Computed values

formula; space group; case; lab value; functional; result
F6SiSr; R-3; -; -; r2SCAN meta-GGA; "shear modulus 12 GPa; Young's modulus 28 GPa"
CaCd4Ho; Immm; -; -; r2SCAN meta-GGA; bulk modulus 51 GPa
Co7Fe3; C2/m; -; -; r2SCAN+rVV10; "density 8.66 g/cm³; energy above competing phases 17 meV/atom; cohesive energy 5.09 eV/atom; states at Fermi level 0.70 per eV per atom"
UB4; P4/mbm; (201) surface; UB4 (P4/mbm): work function 3.38 eV (298 K); r2SCAN meta-GGA; work function 3.47 eV
afwillite (Ca3Si2O6(OH)2·2H2O); -; -; -; r2SCAN meta-GGA; bulk modulus 76 GPa
Hf23TiN12; Pmm2; -; -; r2SCAN meta-GGA; "density 13.07 g/cm³; energy above competing phases 19 meV/atom; cohesive energy 7.14 eV/atom; states at Fermi level 0.42 per eV per atom"
La2Sb4Zn; P-4m2; -; -; r2SCAN+rVV10; "shear modulus 33 GPa; Young's modulus 84 GPa"
ZrGe2; Fddd; -; -; r2SCAN meta-GGA; energy of formation -0.54 eV/atom
rock-salt MgS; Fm-3m; Te incorporated on the S sublattice (Te_{S}); -; r2SCAN, against HSE06's band edges; "defect's donor level, below the conduction-band bottom 3.04 eV; defect's deepest level, from the nearer band edge 0.77 eV"
MgCdSn2P4; I-4; -; -; HSE06 hybrid DFT; calculated band gap 1.69 eV
CeFe2Si2; I4/mmm; -; -; r2SCAN meta-GGA; "shear modulus 68 GPa; Young's modulus 171 GPa"
rock-salt MgSe; Fm-3m; pH: 7; -; a Pourbaix diagram (r2SCAN, with tabulated energies of ions and oxides); "driving force to decompose in water at pH 7 and 1.23 V 3.52 eV per atom; share of its atoms other than O and H that dissolve or leave as gas at pH 7 and 1.23 V 100 %; volume of the solids with oxygen that it turns into at pH 7 and 1.23 V, over its own 0.0"
TlSc4Se3; R-3m; (01-18) surface; -; r2SCAN meta-GGA; work function 3.15 eV
beta-SnS; Cmcm; -; -; a fit to the RPA's screening (on r2SCAN's bands); inverse range of the screening 1.23 Å⁻¹
Ce2O7Si2; P21/c; -; -; r2SCAN meta-GGA; energy of formation -3.44 eV/atom
AgLaMg; P-62m; -; -; r2SCAN meta-GGA; "density 5.71 g/cm³; energy above competing phases -18 meV/atom; cohesive energy 3.11 eV/atom; states at Fermi level 1.04 per eV per atom"
GeMg2N4Sn; Pmn21; -; -; the study of doping limits (r2SCAN+rVV10, against HSE06's band edges); "n-type doping limit below the conduction-band bottom -0.07 eV; p-type doping limit above the valence-band top 1.17 eV"
Cd7Te8Zn; F-43m; Tl incorporated on the Cd sublattice (Tl_{Cd}); -; the study of a defect (r2SCAN+rVV10, along one configuration coordinate); "width of the defect's emission band at half its height, at 300 K 0.28 eV; defect's Huang-Rhys factor 19.2"
RhS16W7; Amm2; -; -; rev-vdW-DF2; net moment 0.00 μB/atom
CuGe2P3(010) surface; Cc; -; -; r2SCAN+rVV10; "semilocal electron affinity 4.61 eV; semilocal ionisation energy 4.80 eV"
AgCaZn; C2/m; -; -; r2SCAN+rVV10; "shear modulus 18 GPa; Young's modulus 49 GPa"
AgGeYb(10-11) surface; P-62m; -; -; DFT (PBEsol); surface energy 1.24 J/m2
NbRe; Cmmm; -; Nb0.5Re0.5 (alloy, σ, P42/mnm): density 14.4 g/cm³; r2SCAN meta-GGA; "density 14.37 g/cm³; energy above competing phases 151 meV/atom; cohesive energy 7.10 eV/atom; states at Fermi level 0.53 per eV per atom"
PZr3(510) surface; P42/n; -; -; r2SCAN meta-GGA; work function 3.40 eV